First-principles data

Th3Si2 [P4/mbm] was studied in r²SCAN (remark: without LO-TO splitting), where its highest zone-center phonon frequency equals 325 cm-1.

B2 VMn was studied in vdW-DF-cx, where its Poisson's ratio (Hill average) equals 0.288, its longitudinal speed of sound in a polycrystal equals 7.784 km/s, its transverse speed of sound in a polycrystal equals 4.249 km/s and its elastic Debye temperature equals 624.8 K.

4H-SiC [P63mc] (starting from the P63mc structure) was studied in GFN1-xTB (tight binding), where its volume equals 11 Å³/atom. In the lab, SiC (R3m) shows a volume of 10.35 Å³/atom (diffraction).

Within PET-MAD-S 1.6 (machine-learned potential), Pd5SiSn [R3m] (remark: without LO-TO splitting) is found to have a highest zone-center phonon frequency of 271 cm-1.

Within r2SCAN+D3(BJ), ordered In0.625Ga0.375S [P3m1] is found to have a hole mass (harmonic mean over directions) of 0.398 m_e.

Mn3InC [Pm-3m] (FM spin arrangement) was studied in PW91 (remark: doubtful: it includes the strain energy of another functional's geometry), where its formation energy equals 0.0 eV/atom.

Within PET-OMat-S (machine-learned potential), TiCuNiAl [P4mm] is found to have a formation energy of -0.4 eV/atom.

Sn2SbAuSe5 [P3m1] was studied in GGA-PBE, where its formation energy equals -0.2 eV/atom.